Computed values

At the SevenNet-0 (machine-learned potential) level, CaNiC in P42/mmc (remark: without LO-TO splitting) shows a maximum zone-center phonon frequency (no LO-TO splitting) of 989 cm-1. According to PBEsol, LiNbO3-type zinc metastannate (remark: without LO-TO splitting) has a maximum zone-center phonon frequency (no LO-TO splitting) of 669 cm-1. As measured, InAs (P63mc) has a highest zone-centre phonon of 217.2 cm⁻¹ (nanostructure, 78 K, Raman scattering). According to LDA, wurtzite InAs in P63mc (remark: without LO-TO splitting) has a maximum zone-center phonon frequency (no LO-TO splitting) of 218 cm-1. According to r2SCAN, MnCoPtNi in Pmmm, #47 (+1.5% equibiaxial strain in (001), other strain components zero) (remark: without LO-TO splitting) has a maximum zone-center phonon frequency (no LO-TO splitting) of 252 cm-1.